Calculated properties

Formula, Space group, System, Theory, Remark, Result, expt.
Zr16Pb15PoO48, "P1, No. 1", -, DFT (r2SCAN), -, shear modulus G 53 GPa; E 133 GPa, -
CsTb7Ni4Cu12Si14Bi2, "P4/mmm, No. 123", -, DFT (r2SCAN), 4f moments left out, magnetic moment 0.00 μB per atom, -
Ta2HfC2, "Fddd, No. 70", single copper impurity atom, DFT (r2SCAN), -, solution energy of Cu relative to its pure element 2.38 eV; enthalpy of solution of Cu at saturation 2.39 eV; lattice volume change per dissolved copper atom -3.5 Å3; heat of solution at saturation minus that from the element 0.00 eV, -
V8O9, "P-1, No. 2", -, hybrid DFT (HSE06), -, maximum magnetic moment on an individual atom 2.12 μB; volume magnetization μ_0M 0.00 T; E(lowest non-FM order) − E(FM) -281 meV per magnetic atom, -
Ga4Zn4BaCs2Sb8O32, "P1, No. 1", -, DFT (r2SCAN), -, shear modulus G 45 GPa; E 121 GPa, -
NdBaON, "P4/nmm, No. 129", face: (0 0 1), DFT (r2SCAN), -, weighted surface energy γ̄ (Wulff shape) 0.58 J/m2; relative area of the most exposed facet family in the Wulff construction 39 %; particle flatness (Wulff model) 1; elongation of the equilibrium crystal shape 1.1; sphericity of the equilibrium crystal shape 0.89; nanoparticle formation energy (size 5 nm) -1.950 eV atom⁻¹, -
cubic silver orthomolybdate, -, -, DD-r2SCANH with spin-orbit coupling, -, calculated band-gap energy 4.18 eV, "optical gap = 3.38 eV (the highest of five samples, the lowest being 3.30 eV, at an unstated temperature, by diffuse reflectance, on a powder)"
YSe2H, "Pmn2_1, No. 31", -, DFT (r2SCAN), -, average volume per atom 23.6 Å^3/atom, -
AlNi5P(112) surface, "P4/mmm, No. 123", spin-paired calculation, DFT-LDA, -, surface energy γ 2.30 J/m2, -
RhAlCaO4, "Pnma, No. 62", -, DFT (r2SCAN), -, ρ_calc 5.46 g/cm^3; energy relative to competing phases 46 meV/atom; E_coh per atom 5.66 eV atom⁻¹, -
beta-silver aluminium oxide, -, -, DFT (r2SCAN), -, shear modulus G 32 GPa; E 88 GPa, -
GdTi4C2O4, P2/c, interstitial He, DFT (r2SCAN), -, He–host binding energy for a single guest atom -0.50 eV; relaxation volume of one He interstitial 1.8 Å3; change in total magnetic moment of the cell on adding one He atom 0.00 μB, -
SrLa6Al2ThN6, Amm2, -, DFT (r2SCAN), -, energy relative to competing phases 75 meV/atom; DOS at the Fermi level 0.35 per eV per atom, -
Al4ThC4(130) surface, "I4/m, No. 87", -, r2SCAN+rVV10, -, surface energy γ 1.73 J/m2, -
HfMgRb2S4, "P2/c, No. 13", -, r2SCAN+rVV10, -, ρ_calc 4.37 g/cm^3; energy relative to competing phases 20 meV/atom; E_coh per atom 4.51 eV atom⁻¹, -
ReBaSbO7, "R-3, No. 148", -, DFT (r2SCAN), -, formation energy -2.10 eV atom⁻¹, -
HfNI, Pmmn, -, hybrid DFT (HSE06), -, calculated direct band gap 2.64 eV; calculated band gap including spin-orbit coupling 2.54 eV, -
Al4Ga3MgLi7O15, "C2/m, No. 12", Vac(Ga)[0] center, DFT (r2SCAN), -, net moment change per monovacancy (ΔM_vac) 3 μB, -
TiHf2O6, "Cc, No. 9", -, DFT (r2SCAN), -, self-trapping energy of the electron polaron 0.82 eV; electron polaron level below the CBM 1.72 eV; electron self-trapping energy at a metal or metalloid site 0.82 eV, -
cadmium(II) telluride, "Ima2, No. 46", -, r2SCAN+rVV10, -, magnetic moment 0.00 μB per atom, -
Al2LiNaTe4, "I-4, No. 82", -, r2SCAN+rVV10, -, formation energy -0.80 eV atom⁻¹, -
Al2NaKTe2S2(001) surface, "P-1, No. 2", -, band alignment in G0W0 (on r2SCAN's bands), -, E_vac − E_VBM at the G0W0 level 6.50 eV; electron affinity χ at the G_0W_0 level 2.37 eV; CBM energy above the H⁺/H₂ redox level at pH 7 (G₀W₀) 1.66 eV; G0W0 driving force for oxygen evolution at pH 7 1.25 eV; limiting overpotential available for splitting neutral water at the most stable facet from one-shot GW 1.25 eV, -
GaSnTaO6, P42nm, -, hybrid DFT (HSE06), -, HSE06 Fermi surface complexity factor for electrons 1.2; HSE06 electron effective mass along the lightest direction 0.37 mₑ; HSE06 electron effective mass along the heaviest direction 1.06 mₑ; HSE06 minimum direct CB1–CB2 splitting near the CBM 1.02 eV; assured N_v*K* for electrons (HSE06) 1.2; assured DOS mass m_d* for electrons from HSE06 0.72 mₑ, -
GaZnLiS3, "Cm, No. 8", -, hybrid DFT (HSE06), -, calculated direct band gap 3.42 eV, -